Q: What does r²SCAN give for Ca4N2BrI [R-3m]?
A: The a is 3.763 Å, the lattice parameter c is 42.40 Å, the D_calc is 3.785 g/cc and the average nearest-neighbor distance ⟨d_NN⟩ is 2.660 Å.

Q: What does r²SCAN+D3(BJ) give for MgSn5O6 [P4mm] (-2% biaxial strain in the (001) plane)?
A: The a is 3.743 Å, the lattice parameter c is 14.48 Å, the D_calc is 5.843 g/cc, the average nearest-neighbor distance ⟨d_NN⟩ is 2.133 Å, the shortest Mg–X distance (X in the first shell) is 1.941 Å and the maximum first-shell Mg–neighbour separation r_max is 1.941 Å.

When CaTe (B1, Fm-3m) is measured, the density is 4.33 g/cm³.
Task: estimate the HSE result for CaTe [Pm-3m].
Answer: a 3.917 Å, D_calc 4.634 g/cc, average nearest-neighbor distance ⟨d_NN⟩ 3.392 Å, shortest Te–X distance (X in the first shell) 3.392 Å and maximum first-shell Te–neighbour separation r_max 3.392 Å

Q: What does r²SCAN give for W2CoRh [P1] (P1 order with 67% unlike pairs)?
A: The a is 5.128 Å, the lattice parameter b is 5.430 Å, the lattice parameter c is 6.909 Å, the D_calc is 15.95 g/cc and the average nearest-neighbor distance ⟨d_NN⟩ is 2.604 Å.

Q: What does r²SCAN give for MoCr2Ge [Ama2]?
A: The a is 4.658 Å, the lattice parameter b is 6.659 Å, the lattice parameter c is 6.670 Å, the D_calc is 8.751 g/cc, the average nearest-neighbor distance ⟨d_NN⟩ is 2.394 Å and the shortest Cr–X distance (X in the first shell) is 2.329 Å.

Q: What does GGA-PBEsol give for Fe2Pt2Pd5 [C2/m] (non-spin-polarized)?
A: The a is 8.491 Å, the lattice parameter b is 3.760 Å, the lattice parameter c is 8.114 Å, the D_calc is 13.96 g/cc and the average nearest-neighbor distance ⟨d_NN⟩ is 2.616 Å.

In the lab, unstrained Ti2GaC (MAX phase, P63/mmc) shows a = 3.07, c = 13.52 Å.
Q: What does r²SCAN give for MAX-phase Ti2GaC (+1.2% [0001] uniaxial strain)?
A: The a is 3.065 Å, the lattice parameter c is 13.52 Å, the D_calc is 5.357 g/cc, the average nearest-neighbor distance ⟨d_NN⟩ is 2.295 Å, the shortest Ga–X distance (X in the first shell) is 2.847 Å and the maximum first-shell Ga–neighbour separation r_max is 3.065 Å.

Experimentally, C16H8F6O6S2 (P-1) has a = 5.801, b = 8.592, c = 9.705 Å (single crystal, 100 K, single-crystal X-ray diffraction, on the paper's own axes).
Task: estimate the HSE06+D3 result for C16H8F6O6S2 [P-1] (at 0.5 GPa).
Answer: a 5.778 Å, lattice parameter b 8.461 Å, lattice parameter c 9.528 Å, D_calc 1.904 g/cc, average nearest-neighbor distance ⟨d_NN⟩ 1.249 Å and shortest H–X distance (X in the first shell) 1.080 Å

Q: What does r²SCAN give for Pd2Au8InSn [P-1] ((001) in-plane biaxial strain of -1.5%)?
A: The a is 5.171 Å, the lattice parameter b is 6.218 Å, the lattice parameter c is 7.188 Å, the D_calc is 15.87 g/cc, the average nearest-neighbor distance ⟨d_NN⟩ is 2.803 Å and the shortest Sn–X distance (X in the first shell) is 2.790 Å.

In experiments on CAsF5N2OS2 (P21/c), a = 7.976, b = 10.408, c = 9.705 Å (crystal structure determination, on the paper's own axes).
Q: What does HSE06+D3 give for CAsF5N2OS2 [P2_1/c]?
A: The a is 8.013 Å, the lattice parameter b is 10.24 Å, the lattice parameter c is 9.797 Å, the D_calc is 2.719 g/cc, the average nearest-neighbor distance ⟨d_NN⟩ is 1.582 Å and the angle β between the conventional lattice vectors a and c is 118.2 °.

Task: estimate the HSE result for YLuSc2O6 [P-3m1].
Answer: a 3.541 Å, lattice parameter c 12.31 Å, D_calc 5.588 g/cc and average nearest-neighbor distance ⟨d_NN⟩ 2.100 Å

Task: estimate the GGA-PBEsol result for MnTcF6 [Fm-3m] (ferromagnetic configuration).
Answer: a 7.994 Å, D_calc 3.469 g/cc and average nearest-neighbor distance ⟨d_NN⟩ 1.951 Å

Q: What does r²SCAN give for BaCaZnP2 [Cmc21]?
A: The a is 4.220 Å, the lattice parameter b is 16.86 Å, the lattice parameter c is 7.001 Å, the D_calc is 4.063 g/cc and the average nearest-neighbor distance ⟨d_NN⟩ is 2.709 Å.

Q: What does HSE06+D3 give for Bi3SbSeTe5 [R3m] (+1% biaxial strain in the (0001) plane)?
A: The a is 4.348 Å, the lattice parameter c is 60.86 Å, the D_calc is 7.329 g/cc, the average nearest-neighbor distance ⟨d_NN⟩ is 3.031 Å, the shortest Te–X distance (X in the first shell) is 3.000 Å and the maximum first-shell Te–neighbour separation r_max is 3.253 Å.

Task: estimate the HSE result for K2LaYO4 [P2/m].
Answer: a 6.209 Å, lattice parameter b 3.578 Å, lattice parameter c 6.565 Å, D_calc 4.438 g/cc, average nearest-neighbor distance ⟨d_NN⟩ 2.459 Å and angle β between the conventional lattice vectors a and c 108.4 °

Q: What does r²SCAN give for BaYCo4P4 [P4/mmm] (at p = 3 GPa)?
A: The a is 3.711 Å, the lattice parameter c is 11.02 Å, the D_calc is 6.412 g/cc, the average nearest-neighbor distance ⟨d_NN⟩ is 2.374 Å and the avg. NN distance at the Co site (4 neighbors) is 2.200 Å.